Computed values

| Crystal | Space group | Case | lab value | Method | Calculated band gap [eV] |
|---|---|---|---|---|---|
| GePb8C3 | #156 | biaxially strained by +1% in the (0001) plane | - | DFT-HSE06 | 0.00 |
| NbAg2CuS3Te | #9 | - | - | GW (G0W0@r²SCAN) | 2.45 |
| Mg4S2I3Br | #8 | constrained to the Mg4Se2I3Br lattice | - | HISS | 3.95 |
| 2Ha-tantalum diselenide | - | -3% axial strain along [11-20] at fixed cross-section | unstrained TaSe2 (P63/mmc): band gap = 0 eV (a metal, no gap) | rVV10 | 0.00 |
| PtRaCl6 | #166 | - | - | MN12-SX | 3.30 |
| GaSF | #156 | at 0.5 GPa | - | vdW-DF2 | 2.43 |
| InPS3 | #71 | - | - | DFT-HSE06 | 2.46 |
| NbSeS | #164 | ordered P-3m1 structure with 25% unlike-atom pairs | - | HSE06+D3(BJ) | 0.00 |